Formula	Symmetry	Case	Method	Remark	Result	experimental value
TaIr2Zn	I4/mmm, #139	-	r²SCAN	-	E_f -0.6 eV/atom	-
Ga2SiTe	I-42d	interstitial Al	r²SCAN+rVV10	with one Ga atom pushed out of its site, may include the filling of a band, with the framework broken	binding energy of an extra aluminum atom to the host lattice -2.35 eV	-
Na6PdSn2	R-3m, #166	-	r²SCAN	-	magnetic moment per atom 0.0 μB per atom	-
Lu3Ge4	Cmcm, #63	(113)-oriented surface	r²SCAN	-	surface energy per unit area 1.1 J/m²	-
SrCaSi	Pnma	-	r²SCAN	-	volume per atom 30 A^3/atom	volume = 30.63 Å³/atom (diffraction)
Ti2AsTe2	R-3m, #166	(0001)-oriented surface	r²SCAN+D4	-	surface energy per unit area 0.1 J/m²	-
chalcopyrite copper aluminum diselenide	-	-	HSE06	-	calculated minimum direct energy gap 2.33 eV	band gap = 2.7 eV (chalcopyrite, 298 K)
Ta4CN3	Pm-3m, #221	-	r²SCAN	-	bulk modulus 351 GPa	-
orthorhombic magnesium silicon nitride	-	start: r²SCAN	GW (G0W0 from r²SCAN)	-	calculated band gap 6.3 eV	band gap = 5.6 eV (wurtzite-type superstructure, orthorhombic, powder, X-ray absorption and emission spectroscopy)
fct CoPt	-	native cobalt interstitial	r²SCAN	-	effective volume of one added cobalt atom 17.3 Å3; M_tot(host cell + one Co atom) − M_tot(host cell) 2.99 μB	-
Zr5TaC6	C2/m, #12	(10-1)-oriented surface	r²SCAN	-	surface energy per unit area 1.6 J/m²	-
Ba5Ir2	C2/c, #15	-	r²SCAN	-	magnetic moment per atom 0.0 μB per atom	-
Ca5Pd2	C2/c, #15	-	r²SCAN	-	density 3.26 g/cc; ΔE vs. competing phases -4 meV per atom; atomisation energy per atom 3.14 eV/atom; N(EF) 0.57 per eV per atom	-
Ni5O8	R-3m	-	r²SCAN+U+rVV10	-	density 5.32 g/cc; ΔE vs. competing phases 73 meV per atom	-
Ru4Ir5	I4/mmm	-	r²SCAN	-	shear modulus μ 243 GPa; Young's modulus 596 GPa	-
MgCd3Se4	P-43m, #215	(100)-oriented surface	r²SCAN+rVV10	-	surface energy per unit area 0.6 J/m²	-
iridium trioxide (IrO3)	R-3c, #167	(11-20)-oriented surface	RPBE	relaxed again to a volume 8% larger than its try's	*OH adsorption energy ΔE from RPBE 1.30 eV; RPBE adsorption energy difference (OH minus OOH) -3.03 eV	-
Y12Ni6Bi	Im-3, #204	species: H2	r²SCAN	-	negative of the reaction energy for H2 uptake 2.29 eV per molecule; first-step H2 uptake by mass 0.50 %	-
Sc5Si3	P6_3/mcm, #193	-	r²SCAN+rVV10	-	shear modulus μ 78 GPa; Young's modulus 184 GPa	-
ScSb3Te6	R-3m, #166	-	HSE06	-	calculated minimum direct energy gap 1.10 eV; calculated band gap in the presence of spin-orbit coupling 0.86 eV	-
HfMnGe	P-62m, #189	(11-21)-oriented surface	r²SCAN	-	H2 adsorption energy ΔE_ads in the molecular state from r2SCAN -0.36 eV	-
SbAsSe3	Pnma, #62	-	G0W0 with spin-orbit coupling	-	calculated band gap 0.8 eV	-
Bi2GaO5	C2/c, #15	-	HSE06	-	E_f -1.2 eV/atom	-
TaTeCl9	C2/c, #15	antimony at the tellurium position	the study of a defect (r²SCAN+rVV10, against HSE06's band edges, with one trapped carrier's self-interaction removed)	-	mid-gap defect formation energy in the most favourable chemical-potential limit 0.74 eV	-